r2SCAN meta-GGA predicts that PbGe₃O₈ [C2/m] has a volume of 10.4 Å³/atom.
r2SCAN meta-GGA gives MnPt₂Li [Fm-3m] (remark: not the ground state) a volume of 14.1 Å³/atom.
r2SCAN meta-GGA predicts that Nb₈V [I4/mmm] (-2.4% [001] uniaxial strain) has a volume of 17.4 Å³/atom.
r2SCAN meta-GGA predicts that Mg₃Y₄Ga [P4/mmm] ((001) plane strained biaxially by +3%) has a volume of 26.9 Å³/atom.
vdW-DF-cx gives NaNbTe₂ [P-6m2] a volume of 25.7 Å³/atom.
SevenNet-l3i5+D3(BJ) (machine-learned potential) gives ZnHfO₃ [Pnma] a volume of 11.3 Å³/atom.
DFT (PBEsol) predicts that Pd₃Ni₃Ag₂AuSn₆ [R3] has a volume of 17.7 Å³/atom.
DFT-LDA gives Ag₂CuIn₂ [C2/m] ((010) plane strained biaxially by +3%) a volume of 18.0 Å³/atom.
r²SCAN+rVV10 gives C₂N₂Te₃ [Pnma] (at 0.5 GPa) a volume of 24.4 Å³/atom.
r²SCAN+rVV10 gives V₄WC₄P [R-3m] a volume of 10.1 Å³/atom.
PET-MAD-S 1.6 (machine-learned potential) predicts that Sc₃CoGa₃Ge₂ [P-62m] has a volume of 16.6 Å³/atom.
SevenNet-0 (machine-learned potential) gives Ru2CuAl4 [R-3m] a volume of 14.0 Å³/atom.
SCAN+rVV10 predicts that NbCr3C4 [Pm-3m] (-1% biaxial strain in the (001) plane) (remark: doubtful) has a volume of 9.5 Å³/atom.
PET-OMat-S (machine-learned potential) gives Pt5Ru [Cmmm] a volume of 15.3 Å³/atom.
PET-OMAD-S (machine-learned potential) gives Hg₂Cd₆S₇Se [P3m1] ((11-20) plane strained biaxially by +2%) a volume of 25.7 Å³/atom.
HSE06 hybrid DFT predicts that Ir₄Zn₃Sn [I4/mmm] has a volume of 14.3 Å³/atom.
DFT (PBEsol) predicts that Ti₃Ag₃Au [Cmcm] (ordered Cmcm structure with 56% unlike-atom pairs) has a volume of 16.4 Å³/atom.
PET-MAD-S 1.6 (machine-learned potential) predicts that K₂CdSiTe₄ [I-42m] (ordered I-42m structure with 100% unlike-atom pairs) has a volume of 33.3 Å³/atom.
r2SCAN meta-GGA gives ZrTi₂V₆ [C2/m] (at 10 GPa) a volume of 14.2 Å³/atom.
PET-MAD-S 1.6 (machine-learned potential) predicts that Cs₂MgBr₂Cl₂ [I4/mmm] has a volume of 33.6 Å³/atom.
HSE06 hybrid DFT gives rock-salt thallium monochloride [Fm-3m] ((110) plane strained biaxially by -2%) a volume of 33.9 Å³/atom. Measurements on unstrained TlCl (Pm-3m) find a volume of 29.68 Å³/atom (diffraction).
MACE-MPA-0 (machine-learned potential) gives ordered NiSi₀.₂₅Ge₀.₇₅ [Pm] ((010) plane strained biaxially by +1.5%) a volume of 13.4 Å³/atom.
r2SCAN meta-GGA gives Hf₅In₂N₃ [R-3m] a volume of 15.6 Å³/atom.
MACE-MPA-0 (machine-learned potential) gives Mg₂AsBiO₆ [R3] a volume of 11.8 Å³/atom.